Computed values

crystal & space group & system & functional & V/N [Å³ per atom] & experiment \\
\hline
Cd2Hg3S2Te3 & Imm2 & at 1.5 GPa & r²SCAN & 24.9 & - \\
TiCsSe2 & C2/c, #15 & -1% (100) biaxial strain & r²SCAN & 35.6 & - \\
PtMnLaGe2 & I-4m2, #119 & - & PET-OMat-S (machine-learned potential) & 19.5 & - \\
tin(IV) selenide & R-3m, #166 & uniaxial [11-20] strain of +1% & HSE06+D3 & 27.3 & unstrained SnSe2 (P-3m1): volume 25.73 Å³/atom (diffraction) \\
hexagonal tungsten disilicide & P6_222, #180 & uniaxial [0001] strain of +1% & r²SCAN & 13.4 & unstrained WSi2 (I4/mmm): volume 13.48 Å³/atom (diffraction) \\
NiMo7 & Im-3m, #229 & - & PET-OMat-S (machine-learned potential) & 15.2 & - \\
CoMo15 & Pm-3m, #221 & uniaxial [111] strain of -0.75% & EAM (force field) & 15.4 & - \\
CI5NS2 & P-1 & - & HSE06+D3 & 40.4 & - \\